Ag2Ga2SeTe3 (C2) / HSE06 / calculated largest energy gap near the Fermi level 1.224 eV / calculated energy of the lowest unoccupied state relative to the highest occupied state 1.224 eV
TiSn<sub>4</sub>S<sub>2</sub>Se<sub>8</sub> (P3m1), neutral sulfur vacancy (V<sub>S</sub>) (site 1 of 2), 45-atom cell / SCAN+rVV10 / calculated largest energy gap near the Fermi level 0.340 eV / calculated energy of the lowest unoccupied state relative to the highest occupied state 0.340 eV
orthorhombic beryllium silicon nitride, substitutional chlorine impurity at the nitrogen site (Cl<sub>N</sub>) (site 1 of 2), 12.5% Cl / LDA (remark: doubtful) / calculated largest energy gap near the Fermi level 1.915 eV
scheelite lanthanum niobate / optB88-vdW / calculated largest energy gap near the Fermi level 4.165 eV / calculated energy of the lowest unoccupied state relative to the highest occupied state 4.165 eV; vs experiment: LaNbO4 (C2/c): optical gap 4.35 eV (from a fit that allows for excitons, at an unstated temperature, by diffuse reflectance, on a powder)
Ba<sub>2</sub>MnS<sub>3</sub> (Pnma), substitutional aluminum impurity at the manganese site (Al<sub>Mn</sub>), 12.5% Al / WC (remark: not the ground state) / calculated largest energy gap near the Fermi level 1.106 eV / calculated energy of the lowest unoccupied state relative to the highest occupied state 0.000 eV
scheelite-type barium molybdate (I4<sub>1</sub>/a) / B3LYP / calculated largest energy gap near the Fermi level 6.051 eV / calculated energy of the lowest unoccupied state relative to the highest occupied state 6.051 eV; vs experiment: optical gap 4.43 eV (at an unstated temperature, by optical absorption, on a single crystal)
Ba<sub>2</sub>TiSnO<sub>6</sub> (Fm-3m), substitutional sulfur impurity at the oxygen site (S<sub>O</sub>), 1 in 24 / r2SCAN / calculated largest energy gap near the Fermi level 2.760 eV / calculated energy of the lowest unoccupied state relative to the highest occupied state 2.760 eV
In3GaSe2S2 (Pm) / PBEsol+D3 / calculated largest energy gap near the Fermi level 0.500 eV / calculated energy of the lowest unoccupied state relative to the highest occupied state 0.500 eV
Ba<sub>2</sub>CaSnSe<sub>4</sub> (P2/m) / HSE06 / calculated largest energy gap near the Fermi level 2.256 eV / calculated energy of the lowest unoccupied state relative to the highest occupied state 2.256 eV
ordered Cd<sub>0.5</sub>Hg<sub>0.5</sub>S<sub>0.5</sub>Se<sub>0.5</sub> (P3m1), substitutional phosphorus impurity at the sulfur site (P<sub>S</sub>) (next to 4 Cd), 1 in 9 / HSE06 / calculated largest energy gap near the Fermi level 0.591 eV / calculated energy of the lowest unoccupied state relative to the highest occupied state 0.000 eV
Si<sub>2</sub>N<sub>2</sub>O (disilicon dinitride oxide) (Cmc2<sub>1</sub>), substitutional iridium impurity at the silicon site (Ir<sub>Si</sub>), 1 in 24 / LDA (remark: doubtful) / calculated largest energy gap near the Fermi level 1.937 eV
LuF<sub>3</sub> (lutetium fluoride) (Pm-3m), neutral lutetium vacancy (V<sub>Lu</sub>), 32-atom cell / r2SCAN0 (remark: doubtful) / calculated largest energy gap near the Fermi level 5.093 eV